Calculated properties

compound, space group, system, method, remark, result, measured
rhombohedral LaFeO3, R-3c, -2% uniaxial strain along [0001], r2SCAN-L, -, density of states within about 0.2 eV of the Fermi level 0.473 states/eV per atom; spin polarisation near the Fermi level -48.92 %; largest spin moment on one atom 3.405 μB, "unstrained LaFeO3 (orthorhombic perovskite, Pnma): ordered moment = 4.6 μB (for Fe)"
Al4MgSr, #191, -, MS1, -, density of states within about 0.2 eV of the Fermi level 0.395 states/eV per atom, -
SSc2Te, #160, +2% biaxial strain parallel to (11-20), BEEF-vdW, "doubtful: the average over energy may be far from the value at the Fermi level itself, and can even change the other way", density of states within about 0.2 eV of the Fermi level 0.266 states/eV per atom, -
BaCo2Sn2, #139, -, r2SCAN+rVV10, -, density of states within about 0.2 eV of the Fermi level 0.856 states/eV per atom; spin polarisation near the Fermi level -33.52 %; largest spin moment on one atom 1.629 μB, -
InNZn2, #194, fixed Mg2InN cell, r2SCAN, -, density of states within about 0.2 eV of the Fermi level 0.320 states/eV per atom, -
Ti2WB2, P4/mbm, -, vdW-DF-cx, -, density of states within about 0.2 eV of the Fermi level 0.456 states/eV per atom, -
Co2PtNi, I4/mmm, -2% biaxial strain in the (100) plane, AM05+SOC, -, "density of states within about 0.2 eV of the Fermi level 1.223 states/eV per atom; largest spin moment on one atom 1.744 μB; largest orbital moment on one atom, in size 0.096 μB", -
MoPt2W, #47, -, LDA, -, density of states within about 0.2 eV of the Fermi level 0.767 states/eV per atom; mean Fermi velocity 3.847 10⁵ m/s, -
CuNbRu2Ta2, #99, -, BEEF-vdW, -, density of states within about 0.2 eV of the Fermi level 0.798 states/eV per atom, -
BaGaPdSr, #160, pressure: 6 GPa, LDA, -, density of states within about 0.2 eV of the Fermi level 0.732 states/eV per atom; mean Fermi velocity 3.398 10⁵ m/s, -
MoReS3Te, P3m1, -, r2SCAN+D3(BJ), -, density of states within about 0.2 eV of the Fermi level 0.395 states/eV per atom, -
Al2Ga3N4Sb, #8, -, AM05, -, density of states within about 0.2 eV of the Fermi level 0.158 states/eV per atom, -